We ran PBEsol on hexagonal CSi5 [P-6m2] and found that its volume is 16.5 Å³/atom.
We ran PBE on monoclinic Ge3Ni4Si [Pm] (+2% equibiaxial strain in (001)) and found that its volume is 13.6 Å³/atom.
We ran rigid-ion Morse (force field) on orthorhombic GeO8Zr3 [Immm] (uniaxial [010] strain of -2%) and found that its energy relative to the unstrained cell is 7.868 meV/atom and its uniaxial stress, positive in tension is -10.78 GPa.
We ran MACE-MPA-0 (machine-learned potential) on orthorhombic BaGe2Zr [Pmn21] (uniaxial [010] strain of -1%) and found that its energy relative to the unstrained cell is 0.524 meV/atom and its uniaxial stress, positive in tension is -0.689 GPa.
When antifluorite lithia (+1.2% equibiaxial strain in (110)) is calculated with rigid-ion Morse (force field), the volume is 8.4 Å³/atom. Measurements on unstrained Li2O (Fm-3m) find a volume of 8.19 Å³/atom (diffraction).
When tetragonal NbRu3Ta2 [P4/mmm] is calculated with MACE-MPA-0 (machine-learned potential), the elastic constant C44 is 40.41 GPa, the Poisson's ratio (Hill average) is 0.373, the longitudinal speed of sound in a polycrystal is 4.654 km/s, the transverse speed of sound in a polycrystal is 2.094 km/s and the elastic Debye temperature is 278.1 K.
When tetragonal Ge3Se4Sn2Te [I4mm] is calculated with PBE (remark: doubtful: it includes the strain energy of another functional's geometry), the formation energy is -0.24 eV/atom.
When Zn2VAsO7 [C2/m] is calculated with HSE06, the theoretical band gap is 4.10 eV.